Task: estimate the HSE06 hybrid DFT result for Li3InP2 (space group I-42d).
Answer: calculated smallest direct gap 2.05 eV, calculated electronic band gap Eg with SOC included 2.03 eV, density 3.06 g/cc and decomposition energy (negative if stable) -42 meV per atom
Measurements on Li3InP2 (I41/acd) find a band gap of 1.99 eV (powder, UV-Vis reflectance).

Q: What does r2SCANh give for GaSiAs (space group #19)?
A: The calculated smallest direct gap is 1.26 eV, the calculated electronic band gap Eg with SOC included is 1.07 eV, the density is 4.76 g/cc and the decomposition energy (negative if stable) is 294 meV per atom.

Q: What does HSE06 hybrid DFT give for CaCu2SnGeTe4 (space group P1)?
A: The calculated smallest direct gap is 0.48 eV.

Task: estimate the HSE06+D3 result for CsBrCl₂ (space group #194).
Answer: calculated smallest direct gap 3.82 eV, calculated electronic band gap Eg with SOC included 3.52 eV, density 3.71 g/cc and decomposition energy (negative if stable) 95 meV per atom